First-principles data

Crystal; Symmetry; Case; Functional; Calculated lowest direct band-gap energy E_dir [eV]; measured
GaAlO3; Pmn21; -; PBEsol; 2.537; GaAlO3 (alloy, R-3c): band gap = 6.45 eV (film, XPS energy-loss onset)
GaInSSe; R3m; two-dimensional (2D) nanosheet, 1-layer-thick film; PBE+D3(BJ); 1.365; -
wurtzite ZnSe; -; -; WC; 1.274; band gap = 2.8 eV (wurtzite)
ZnF2; -; (001)-cut slab, around 8 angstroms thick, outermost zinc swapped out for mercury; HSE06@PBE; 4.662; -